First-principles data

- ordered Mg<sub>0.5</sub>Zn<sub>0.5</sub>O [R-3m]: DFT (PBEsol) (remark: doubtful: it includes the strain energy of another functional's geometry) E<sub>f</sub> -2.06 eV atom⁻¹
- Li<sub>8</sub>SnO<sub>6</sub> [P6<sub>3</sub>cm]: MACE-MPA-0+D3(BJ) (machine-learned potential) bulk modulus B 82 GPa
- TaWCo<sub>6</sub> [P-6m2]: EAM (force field) elastic constant C<sub>11</sub> 127.7 GPa, elastic constant C<sub>12</sub> 388.2 GPa, elastic constant C<sub>13</sub> 144.2 GPa, elastic constant C<sub>33</sub> 355.1 GPa, elastic constant C<sub>44</sub> 47.18 GPa
- Ru2CoNiSi8 [P4mm]: SCAN electronic density of states near the Fermi level (within about 0.4 eV) 0.384 states/eV per atom
- Si<sub>6</sub>GeSn<sub>5</sub> [Cm]: DFT (PBEsol) a-axis length 11.53 angstrom, length of lattice vector b 4.178 angstrom, lattice constant c 13.79 angstrom, density 4.184 g/cm³, average nearest-neighbor distance ⟨d<sub>NN</sub>⟩ 2.462 angstrom, lattice angle β of the conventional cell 94.50 °
- HfZrO4 [Pc], -0.5% biaxial strain in the (001) plane: rVV10 energy relative to the unstrained structure 0.935 meV per atom, average in-plane stress (tensile positive) -2.156 GPa
- Pb<sub>2</sub>ZrTiO<sub>6</sub> [Pmm2], started as Pmm2: PBEsol+U (remark: doubtful) hole effective mass (harmonic mean over directions) 0.524 m_e
- Pd<sub>3</sub>Ni<sub>3</sub>GeSi<sub>2</sub> [P-6], -2% biaxial strain in the (0001) plane: DFT (PBEsol) electronic density of states near the Fermi level (within about 0.2 eV) 0.266 states/eV per atom, average in-plane stress (tensile positive) -3.253 GPa
- Sr<sub>2</sub>Zn<sub>4</sub>TlIn [R-3m]: DFT (PBEsol) electronic density of states near the Fermi level (within about 0.2 eV) 0.347 states/eV per atom
- CaAl<sub>2</sub>ZrO<sub>6</sub> [R32], at 3 GPa: DFT (PBE) theoretical E<sub>g</sub> (direct) 3.752 eV
- Al<sub>3</sub>Se<sub>2</sub>S, two-dimensional (2D) nanosheet: DFT (PBEsol) (remark: doubtful) effective mass of electrons 0.52 m_e
- LiBr [P6<sub>3</sub>/mmc], -2% biaxial strain in the (10-10) plane: PBE+SOC volume per atom 20.6 Å^3/atom [observed: unstrained LiBr (Fm-3m): volume 20.81 Å³/atom (diffraction)]
- Sn2RbAsBr2 [No. 187]: DFT (PBEsol) elastic constant C<sub>44</sub> 19.41 GPa, Poisson's ratio (Voigt–Reuss–Hill average) 0.321, polycrystalline P-wave velocity 3.107 km s⁻¹, polycrystalline shear wave velocity 1.595 km s⁻¹, Debye temperature from elastic constants 169.2 K
- PbCl<sub>2</sub> [Cmce]: rev-vdW-DF2 volume per atom 31.7 Å^3/atom [observed: PbCl2 (Pnma): volume 25.91 Å³/atom (diffraction)]
- CrAl5 [P6322], -1.5% biaxial strain in the (0001) plane: DFT (PBE) electronic density of states near the Fermi level (within about 0.4 eV) 0.305 states/eV per atom, energy relative to the unstrained structure 5.538 meV per atom, average in-plane stress (tensile positive) -4.079 GPa
- wurtzite GaP: DFT (PBEsol) theoretical E<sub>g</sub> (direct) 1.292 eV [observed: GaP (wurtzite, P63mc): band gap 2.13 eV (nanostructure, 4 K)]